DFT results

Compound & Symmetry & Case & Functional & Remark & Result & experimental value \\
\hline
Au9CuAg2 & Cmmm & - & HSE06 hybrid DFT & - & theoretical electronic band gap 0.00 eV & - \\
orthorhombic Sc3SeS2 (001) & Immm & 11.1 Å slab & DFT (PBEsol) & - & surface formation energy 1.30 J/m2 & - \\
Pt2Te3 & C2/m & Ge substituting for Pt (next to 3 Pt and 3 Te), 1 in 12 & optB88-vdW & - & DOS near E_F (about ±0.4 eV) 0.362 states/eV per atom & - \\
cubic Fr3FeF6 (110) & Fm-3m & 6.8 Å slab & r2SCAN meta-GGA & - & maximum site-projected spin moment 4.136 μB & - \\
monoclinic NbCrTe5 (001) & P21/m & 20.1 Å slab & HSE06 hybrid DFT & - & DOS near E_F (about ±0.2 eV) 0.179 states/eV per atom; spin polarization near the Fermi level 23.89 %; maximum site-projected spin moment 3.269 μB & - \\
trigonal MnFe4Co & P3m1 & neutral point defect Mn_Fe (next to 3 Co, 6 Fe and 3 Mn), pure-element reservoirs, 54-atom supercell & PET-OMat-S (machine-learned potential) & - & ΔE_f -0.11 eV & - \\
monoclinic InAlGa2P3As & Pm & - & HSE06 hybrid DFT & - & incompressibility 79 GPa & - \\
tetragonal W2Co (101) & I4/mcm & 9.2 Å slab & SCAN+rVV10 & - & DOS near E_F (about ±0.2 eV) 0.927 states/eV per atom & - \\
orthorhombic TaSbO5 & Pmc21 & - & DFT (PBEsol) & - & formation energy per atom -2.11 eV per atom & - \\
WInO4 & Cmmm & (010) surface, 3.5 Å film & HSEsol & doubtful: it includes the strain energy of another functional's geometry & surface formation energy 0.89 J/m2 & - \\
monoclinic CaMnCl4 & P2/m & 2D sheet, 1L & optB86b-vdW+U & - & maximum site-projected spin moment 4.605 μB & - \\
RbKPtTe2 & Imm2 & Na substituting for Rb, 1 in 8 & GW (G₀W₀@r²SCAN) & - & theoretical largest energy gap near the Fermi level 1.734 eV; theoretical energy gap between occupied and unoccupied states 1.734 eV & - \\
tetragonal ZrNi2Si2 & I4/mmm & - & SevenNet-l3i5 (machine-learned potential) & - & average volume per atom 13.8 A^3/atom & volume = 13.61 Å³/atom (diffraction) \\
monoclinic In2PAs (010) & Cm & 8.5 Å slab & DFT (PBEsol) & - & electron affinity 4.02 eV & - \\
SrMgAl4 & P6/mmm & - & PET-OMat-S (machine-learned potential) & - & formation energy per atom -0.14 eV per atom & - \\
tetragonal MgSc4Ag (101) & P4/mmm & 12.6 Å slab & HSE06 hybrid DFT & doubtful: it includes the strain energy of another functional's geometry & surface formation energy 1.30 J/m2 & - \\
monoclinic MgCd2Zn3Te6 & Cm & neutral point defect V_Zn (site 3 of 3), supercell of 36 atoms & r2SCAN meta-GGA & - & mean outward NN displacement Δr around the defect -0.053 Å; largest displacement magnitude among host-lattice atoms 0.236 Å & - \\
Pb3CdS4 & Imm2 & In substituting for Pb (5-fold site), 1 in 9 & r²SCAN+rVV10 & doubtful: the moment doesn't fit the electron count, so bands are partly filled on this k-mesh & total magnetic moment per cell 0.852 μB; maximum site-projected spin moment 0.177 μB & - \\
monoclinic AgGa4Al3 & C2/m & - & HSE06 hybrid DFT & - & theoretical electronic band gap 0.00 eV & - \\
fergusonite lutetium niobate & C2/c & point defect Re_Lu, substituted fraction x = 1/4 & HSE06 hybrid DFT & - & lattice constant a 6.918 Å; unit-cell edge length b 10.92 Å; c 4.960 Å; average distance from the impurity site to the 8 nearest atoms 2.337 Å; relative change in mean atomic volume -1.327 % & - \\
orthorhombic BaAg2GeS4 (001) & I222 & 11.9 Å slab & HSE06 hybrid DFT & - & theoretical electronic band gap 2.32 eV & BaAg2GeS4 (I-42m): optical gap = 2.02 eV (at room temperature, by diffuse reflectance, on a polycrystalline sample) \\
tetragonal MgLaSn2 & I-42m & point defect Au_Mg, substituted fraction x = 1/8 & HSE06 hybrid DFT & - & DOS near E_F (about ±0.4 eV) 0.242 states/eV per atom & - \\
tetragonal Ra2CuInO4 & P4/mmm & point defect Ga_In, substituted fraction x = 1/4 & N12 & - & theoretical largest energy gap near the Fermi level 1.127 eV; theoretical energy gap between occupied and unoccupied states 1.127 eV & - \\
monoclinic CrRh2Pt3 & Cm & - & r2SCAN meta-GGA & doubtful & net spin moment 0.26 μB per atom & - \\
IrSi & P21/c & (010) surface, 20.5 Å film & HISS & - & theoretical electronic band gap 0.00 eV & - \\
monoclinic TaMoSe4 & Pm & - & rVV10 & - & incompressibility 49 GPa & - \\
tetragonal YPdGa2Al4 & P4/mmm & neutral point defect Ga_i, pure-element reservoirs, 32-atom supercell & r2SCAN meta-GGA & - & ΔE_f 2.20 eV & - \\
rhombohedral MgPt2Zn2Ga2 & R-3m & - & HSE06 hybrid DFT & doubtful: it includes the strain energy of another functional's geometry & formation energy per atom -0.65 eV per atom & - \\
monoclinic LiFeSn2O6 & C2/c & - & rigid-ion Morse (force field) & not the ground state & minimum optical phonon frequency ω_min at the Γ point (imaginary modes negative) 69.84 cm-1 & - \\
orthorhombic Ru2NiAgAl6 & Amm2 & neutral point defect Ni_Ru (next to 9 Al, 1 Ni and 4 Ru), supercell of 30 atoms & OFR2 & - & DOS near E_F (about ±0.4 eV) 0.292 states/eV per atom & - \\
Zr2WTiTe8 & C2/m & - & r²SCAN+rVV10 & - & DOS near E_F (about ±0.4 eV) 0.541 states/eV per atom & - \\
tetragonal ScZrTi2P2 (100) & I4mm & 3.7 Å slab & HSE12s & - & theoretical electronic band gap 0.00 eV & - \\